Simulation summary

Within PBE+D3(BJ), W2MoReS8 (space group P3m1) (-1.2% uniaxial strain along [11-20]) is found to have a unit-cell parameter a of 3.142 angstrom, a lattice parameter c of 24.12 angstrom, a D<sub>calc</sub> of 7.350 g/cm³, a mean nearest-neighbour distance of 2.398 angstrom, a shortest W–X distance (X in the first shell) of 2.401 angstrom and a maximum first-shell bond length around tungsten of 2.410 angstrom. Within PET-MAD-S 1.6 (machine-learned potential), Pd<sub>3</sub>PtSi<sub>4</sub> (space group Pm, monoclinic) ((010)-plane biaxial strain: +2.4%) is found to have a volume of 15.0 Å³ per atom. Within PBE+U, LiCaCrF6 (space group P-31c) is found to have a largest on-site spin moment of 2.910 μ_B. Within PET-OMAD-S (machine-learned potential), Ga3Al2P2Sb3 (space group R3m) is found to have a compression modulus of 60 GPa. LaSc<sub>3</sub>O<sub>6</sub> (space group R3, rhombohedral) was studied in MACE-MPA-0 (machine-learned potential) (remark: without LO-TO splitting), where its ω<sub>max</sub>(Γ) equals 619 1/cm. A two-dimensional (2D) nanosheet of InCl<sub>3</sub> was studied in r2SCAN (remark: doubtful), where its hole effective mass (harmonic mean over directions) equals 2.067 m0. Within WC, TiGeO<sub>4</sub> (space group Pmmm, orthorhombic) (uniaxial strain ε = +2% along [100]) is found to have an electron effective mass of 0.42 m0. Within LDA, SnC (space group P6<sub>3</sub>mc, hexagonal) ((0001)-plane biaxial strain: +2%) is found to have a computed energy gap of 0.87 eV. CsScF₄ (space group I4̄m2, no. 119) was studied in SevenNet-l3i5 (machine-learned potential), where its formation energy from the elements equals -3.51 eV per atom. Within PET-OMat-S (machine-learned potential), Cd<sub>2</sub>RuLi (space group Fm-3m, cubic) (at the lattice parameters of LiRuIn<sub>2</sub>) is found to have a compression modulus of 81 GPa. MnPd (space group P4/mmm, tetragonal) (at the lattice parameters of NiMn) was studied in PBE, where its mean nearest-neighbour distance equals 2.529 angstrom and its avg. NN distance at the Pd site (8 neighbors) equals 2.529 angstrom. Within PBE, AgLi<sub>3</sub> (space group I4/mmm, tetragonal) is found to have a formation energy from the elements of -0.14 eV per atom. Within GLLB-SC, TiAl<sub>2</sub>SrO<sub>6</sub> (space group R32, rhombohedral) (at p = 6 GPa) (remark: doubtful) is found to have an electron effective mass of 3.30 m0. Within PBE, AlVO4 (space group P63mc) (remark: doubtful) is found to have a hole effective mass (harmonic mean over directions) of 2.043 m0. Zr3GeSi2N8 (space group Pm) was studied in RPBE, where its electron effective mass equals 0.46 m0. Within EAM (force field), CuTaCo2 (space group P4/mmm) (remark: doubtful: it relaxed to a cell whose proportions differ from the given one's by over 8%) is found to have a lowest optical-branch frequency at the BZ center (negative for an imaginary mode) of 135.2 1/cm. Within MACE-MPA-0 (machine-learned potential), rhombohedral FeBiO<sub>3</sub> ((0001)-plane biaxial strain: -0.75%) is found to have an E<sub>strained</sub> − E<sub>unstrained</sub> of 1.394 meV per atom and an average in-plane stress (tensile positive) of -2.238 GPa. Within MS2, Al<sub>2</sub>TaTi (space group Cmmm, orthorhombic) is found to have a volume of 16.2 Å³ per atom. zinc-blende GaN (at p = 2 GPa) was studied in PBEsol, where its total (electronic + ionic) dielectric constant equals 10.3. In experiments on GaN (zincblende, F-43m) at ambient pressure, the static permittivity is 9.3. Ni<sub>5</sub>PtFe<sub>2</sub> (space group Pmm2, orthorhombic) (uniaxial strain ε = +1% along [001]) was studied in PBEsol, where its unit-cell parameter a equals 3.557 angstrom, its lattice constant b equals 3.557 angstrom, its lattice parameter c equals 14.30 angstrom, its D<sub>calc</sub> equals 11.01 g/cm³, its mean nearest-neighbour distance equals 2.478 angstrom and its shortest Ni–X distance (X in the first shell) equals 2.461 angstrom. Mn<sub>2</sub>SiTeO<sub>7</sub> (space group Cm, monoclinic) ((001)-plane biaxial strain: -1.6%) was studied in PBEsol, where its unit-cell parameter a equals 6.219 angstrom, its lattice constant b equals 8.011 angstrom, its lattice parameter c equals 5.114 angstrom, its D<sub>calc</sub> equals 4.934 g/cm³, its mean nearest-neighbour distance equals 1.807 angstrom and its shortest Si–X distance (X in the first shell) equals 1.690 angstrom. Within LDA, GeSi<sub>5</sub> (space group Imm2, orthorhombic) is found to have a formation energy from the elements of 0.01 eV per atom. SnPb<sub>2</sub>SeTe<sub>2</sub> (space group Cm, monoclinic) ((100)-plane biaxial strain: -0.75%) was studied in PBEsol, where its E<sub>strained</sub> − E<sub>unstrained</sub> equals 0.690 meV per atom and its average in-plane stress (tensile positive) equals -0.468 GPa. Re3B (space group Cmcm) (-0.5% uniaxial strain along [100]) was studied in PBEsol, where its unit-cell parameter a equals 2.868 angstrom, its lattice constant b equals 9.353 angstrom, its lattice parameter c equals 7.291 angstrom, its D<sub>calc</sub> equals 19.34 g/cm³, its mean nearest-neighbour distance equals 2.220 angstrom and its shortest B–X distance (X in the first shell) equals 2.207 angstrom. When Re3B (Cmcm) is measured, a = 2.89, b = 9.313, c = 7.258 Å (diffraction, on the paper's own axes). When unstrained Re3B (orthorhombic, Cmcm) is measured, the density is 19.36 g/cm³ (theoretical density from lattice). Within SCAN, AuScGe (space group P4/nmm, tetragonal) (remark: doubtful: it includes the strain energy of another functional's geometry) is found to have a relative energy vs. F-43m ordering of 423.5 meV per atom. Within MS2, HfTi<sub>2</sub>CN<sub>2</sub> (space group Imm2, orthorhombic) is found to have an average DOS within approximately ±0.2 eV of the Fermi level of 0.342 states/eV per atom. A two-dimensional (2D) nanosheet of ZnI<sub>2</sub> was studied in HSE06, where its electron affinity (EA) equals 2.89 eV. Ti<sub>3</sub>NbO<sub>8</sub> (space group C222, orthorhombic) ((001)-plane biaxial strain: +1%) was studied in PBE, where its maximum first-shell bond length around oxygen equals 2.028 angstrom and its relative change in the (001) interplanar spacing equals -1.130 %. Within PBEsol, ordered In<sub>0.75</sub>Ga<sub>0.25</sub>P<sub>0.25</sub>Sb<sub>0.5</sub>As<sub>0.25</sub> (space group Pmm2, orthorhombic) (uniaxial strain ε = -1% along [001]) is found to have a lowest optical-branch frequency at the BZ center (negative for an imaginary mode) of 38.62 1/cm. ZrPb<sub>2</sub>GeO<sub>6</sub> (space group Amm2, orthorhombic) ((100)-plane biaxial strain: -2.4%) was studied in PET-MAD-S 1.6 (machine-learned potential), where its volume equals 13.3 Å³ per atom. Within PBE, ordered CGe<sub>0.5</sub>Si<sub>0.5</sub> (space group C2/m, monoclinic) is found to have an avg. NN distance at the C site (4 neighbors) of 1.757 angstrom. Within PBE, Hf<sub>2</sub>InCsO<sub>6</sub> (space group P4/mmm, tetragonal) (at p = 9 GPa) (remark: without LO-TO splitting) is found to have an ω<sub>max</sub>(Γ) of 888 1/cm.